Computed values

HSE06 predicts that Cu1 Mg4 Rh3(100) surface (space group #139) (8.7 Å thick film) has a calculated E_gap of 0.00 eV.

HSE06 predicts that Al1 Ga2 P3 Si3 (space group #8) has an enthalpy of mixing ΔH_mix from the R3m end members AlSiP and GaSiP of 1.052 meV atom⁻¹.

PBEsol gives a neutral Pd vacancy in Zr4PdAg (space group P4/mmm) (24-atom cell, from the pure elements) a defect formation enthalpy ΔH_f of 2.29 eV.

PBEsol0 gives a neutral vacancy on the Te sublattice (site 3 of 5) in Pb4 Se2 Sn3 Te5 (space group #8) (supercell of 42 atoms) (remark: doubtful) a calculated largest energy gap near the Fermi level of 0.618 eV.

HSE06 predicts that ordered Nb3Al0.5Ga0.5 (space group #200) has an atomic volume of 17.1 Å³/atom.

rMS-RPBEl gives substitutional Ba on the K site (12-fold site) in K8 Na3 Tl13 (space group #166) (site fraction 1/8) an electronic density of states near the Fermi level (within about 0.4 eV) of 0.275 states/eV per atom.

PET-MAD-S 1.6 (machine-learned potential) predicts that In4 Zr3 (space group #127) has an E_form of -0.26 eV atom⁻¹.

WC gives K1 O3 Ru1 (space group #14) (remark: doubtful: it includes the strain energy of another functional's geometry) an E_form of -1.28 eV atom⁻¹.

HSE06 predicts that substitutional In on the Si site in β-lutetium pyrosilicate (site fraction 1/8) has a calculated largest energy gap near the Fermi level of 4.148 eV, a calculated occupied-unoccupied gap of 1.773 eV, a net spin magnetization integrated over the cell of 1 μ_B and a largest atomic spin magnetic moment of 0.788 μ_B. In experiments on undoped Lu2Si2O7 (C2/m), the optical gap is 7.15 eV (10 K, exciton peak in synchrotron VUV luminescence excitation).

HSE06 gives substitutional Pd on the Ni site in Au3 Co1 Ni2 Sn6 (space group #12) (with 25% palladium) an electronic density of states near the Fermi level (within about 0.4 eV) of 0.358 states/eV per atom.

PBEsol predicts that substitutional Ti on the Si site in CaF2-type cobalt disilicide (site fraction 1/16) has an electronic density of states near the Fermi level (within about 0.4 eV) of 0.405 states/eV per atom.

r2SCAN predicts that a (010) slab of calcium peroxide (CaO2) (space group #33) (3.6 Å thick film) has a VBM depth below vacuum of 5.57 eV.

HISS predicts that neutral Se on the Sn site in Pt1 Se6 Sn2 (space group #162) (supercell of 27 atoms) has a calculated largest energy gap near the Fermi level of 1.545 eV and a calculated occupied-unoccupied gap of 1.545 eV.

mTASK predicts that Cl substituting for S (site 1 of 3) in NbW3S3Se5 (space group P3m1) (1 in 9) has an electronic density of states near the Fermi level (within about 0.4 eV) of 0.282 states/eV per atom.

PET-MAD-S 1.6 (machine-learned potential) gives Al2 In1 Zr1 (space group #119) a lowest zone-center optical phonon frequency (negative if imaginary) of 139.8 cm-1.

r2SCAN+D3(BJ) predicts that At1 H4 N1(110) surface (space group #215) (6.2 Å thick film) has a conduction band minimum below the vacuum level of 2.15 eV.